At the MACE-MPA-0 (machine-learned potential) level, Cu2InGaO4 (space group C2/m) (remark: without LO-TO splitting) shows a highest optical phonon frequency at Γ of 611 cm-1.
At the DFT (PBEsol) level, omega-zirconium (space group P6/mmm, #191) shows a wavenumber of the lowest-lying optical phonon at the Brillouin zone centre (negative if imaginary) of 67.38 cm-1.
At the DFT (PBEsol) level, ZrC (space group P63/mmc) shows a volume of 15 Å³ per atom. When ZrC (Fm-3m) is measured, the volume is 12.98 Å³/atom (298 K, diffraction).
At the DFT (PBE) level, MnFeGe4 (space group I422) (+2% biaxial strain in the (100) plane) shows a net magnetization of 0.4 Bohr magnetons per atom.
At the PET-OMat-S+D3(BJ) (machine-learned potential) level, monoclinic In$_{2}$Sb$_{2}$S$_{3}$Te$_{3}$ (space group Cm, #8) shows a wavenumber of the lowest-lying optical phonon at the Brillouin zone centre (negative if imaginary) of 32.57 cm-1.
At the DFT (r2SCAN) level, orthorhombic WTiSi$_{2}$ (space group Pmm2, #25) ((001) biaxial strain, ε = +1%) shows a D(E) averaged from about 0.2 eV below to about 0.2 eV above E$_{F}$ of 0.367 states/eV per atom, an average electron speed at the Fermi level of 6.537 10⁵ m/s, an E$_{strain}$ of 2.804 meV/atom and an average in-plane stress (tensile positive) of 3.072 GPa.
According to r2SCAN+SOC, tetragonal GaGe (space group I-4m2, #119) has a D(E) averaged from about 0.2 eV below to about 0.2 eV above E$_{F}$ of 0.424 states/eV per atom and an average electron speed at the Fermi level of 11.66 10⁵ m/s.
According to DFT (r2SCAN), Sn5Si7 (space group Cm) has a lattice parameter along the a axis of 18.24 Å, a unit cell dimension b of 4.158 Å, a lattice parameter c of 8.373 Å, a mass per unit volume of 4.246 g/cm^3, a mean NN distance of 2.483 Å and a lattice parameter β (conventional cell) of 103.2 °.